DFT results

crystal, symmetry, system, functional, remark, result, observed
TiSn3S3Se5, P3m1, -, optB88-vdW, -, volume 24.9 Å³/atom, -
TiCu3, Fm-3m, -, hybrid DFT (HSE06), -, elastic modulus C44 83.48 GPa; Poisson's ratio (Hill) 0.382, -
V2NbFe, "Fm-3m, #225", -, WC, -, DOS within ~0.2 eV of E_F 0.682 states/eV per atom; Fermi-surface average of v_F 3.997 10⁵ m/s, -
AgIn3Sb2Te2, P-4m2, "+3% biaxial strain in the (001) plane, other dimensions held", HISS+SOC, -, calculated band gap E_g 0.31 eV, -
HfCuAl5, P4/mmm, -, HISS, -, calculated band gap E_g 0.00 eV, -
MgYCu4, F-43m, -, rSCAN, -, enthalpy of formation -0.23 eV per atom, -
CdZn2Se3, "P3m1, #156", -, DFT (PBEsol), -, lowest q = 0 optical phonon frequency ν_opt (minus sign if imaginary) 36.29 1/cm, -
Zr5In, "P-62m, #189", -, optB86b-vdW, -, volume 22.5 Å³/atom, -
pyrite-type CoPS, -, -, DFT (r2SCAN), -, volume 13.2 Å³/atom, -
Hg3Cu, I4/mmm, -, hybrid DFT (HSE06), doubtful, Fermi-surface average of v_F 12.24 10⁵ m/s, -
Cu3NbSe3Te, R3m, -, DFT (PBEsol), -, directionally averaged long-wavelength refractive index 2.938, -
Lu2GaTe, "R-3m, #166", -, PET-MAD-S 1.6 (machine-learned potential), -, lowest q = 0 optical phonon frequency ν_opt (minus sign if imaginary) 80.93 1/cm, -
CsKAg2ZrS4, P2, -1.2% biaxial strain in the (010) plane, DFT (r2SCAN), without LO-TO splitting, highest Γ-point phonon frequency 374 1/cm, -
BaAlSiF, P4/nmm, -, PET-MAD-S 1.6 (machine-learned potential), -, lowest q = 0 optical phonon frequency ν_opt (minus sign if imaginary) 87.08 1/cm, -
In6GaP4As3, "R3m, #160", -, DFT (PBEsol), -, volume 25.8 Å³/atom, -
TiIrAl, "P-62m, #189", -, MS-PBEl, -, volume 15.1 Å³/atom, -
Pd3CuIn2, "P4/mmm, #123", -, DFT (PBEsol), -, enthalpy of formation -0.41 eV per atom, -
N, "P6_3/mmc, #194", -, HSE06+D3, -, calculated minimum vertical band gap 9.334 eV, "N2 (Pa-3): optical gap 8.5 eV (film, 6 K, VUV absorption)"
HfZrTiS6, "Cm, #8", under uniaxial strain of +1.2% in the [010] direction, rVV10, -, E_strain 1.227 meV per atom; applied uniaxial stress (σ > 0 for tension) 1.486 GPa, -
HfAuGa, "P-6m2, #187", -, hybrid DFT (HSE06), doubtful: it relaxed to a cell whose proportions differ from the given one's by over 8%, DOS within ~0.4 eV of E_F 0.213 states/eV per atom, -
BaMg3La2, "P4/mmm, #123", -, MACE-MPA-0 (machine-learned potential), -, lowest q = 0 optical phonon frequency ν_opt (minus sign if imaginary) 53.47 1/cm, -
ScPtPd2, "P4/mmm, #123", -, HISS, -, volume 15.7 Å³/atom, -
RhNi3Zn4, "P4/mmm, #123", -, DFT (r2SCAN), -, elastic modulus C33 225.6 GPa; elastic modulus C44 119.2 GPa; Poisson's ratio (Hill) 0.322; polycrystalline longitudinal sound velocity 5.398 km/s; isotropic aggregate V_S 2.764 km/s; Debye temperature from elastic constants 402.3 K, -
Er2BiTe, "R-3m, #166", at 1.5 gigapascals, DFT (PBEsol), -, volume 29.5 Å³/atom, -